DFT results

formula; space group; system; experiment; method; result
Pd6Pt9P2; R-3, no. 148; -; -; DFT (r2SCAN); "width of the hyperbolic range of photon energy 0.00 eV; chroma C* 4; lightness L* 83; redness a* 1; yellowness b* 4; least plasma energy over polarisations 3.10 eV"
Hf2MoGe2; P4/mbm; element: Ge; -; a learned potential, harmonic, on a structure that the potential relaxed and DFT didn't; "lowest optical phonon at Γ (negative if imaginary) by a learned potential 59 cm⁻¹; highest phonon at Γ without the LO shift by a learned potential 283 cm⁻¹; lowest phonon among the waves that double the cell (negative if imaginary) by a learned potential 60 cm⁻¹; most imaginary phonon (negative, or 0 if there is none) by a learned potential 0 cm⁻¹; top of the phonon spectrum by a learned potential 293 cm⁻¹; mean phonon frequency by a learned potential 172 cm⁻¹"
Ta3NiH4; P4/mmm, no. 123; -; -; DFT (r2SCAN); "highest vibration at Γ, without the longitudinal shift 1384 cm⁻¹; lowest optical vibration 76 cm⁻¹; frequency of H in step with its own copies 1250 cm⁻¹"
CaLu2Co2; R-3m; -; -; DFT (r2SCAN); energy of formation -0.08 eV/atom
V2O5 (vanadium(V) oxide); C2/m, no. 12; -; V2O5 (Pmmn): smallest direct gap 2.3 eV (powder, diffuse reflectance); hybrid DFT (HSE06); theoretical least direct gap 3.31 eV
NbSbO4Cl2; Pm, no. 6; -; -; r²SCAN+rVV10; mean electron mass 0.79 m_e
MgBeCl4; P-42c, no. 112; -; -; r²SCAN+rVV10; energy of formation -1.91 eV/atom
Na2GeSeCl2; Pmn2_1, no. 31; -; -; r²SCAN+rVV10; "electrons' least distance to the next band, among the states near their edge 0.23 eV; holes' least distance to the next band, among the states near their edge 0.88 eV; distance from the electrons' edge to the other spin's 0.00 eV; distance from the holes' edge to the other spin's 0.00 eV; mean mass of the heavier carrier 0.26 mₑ"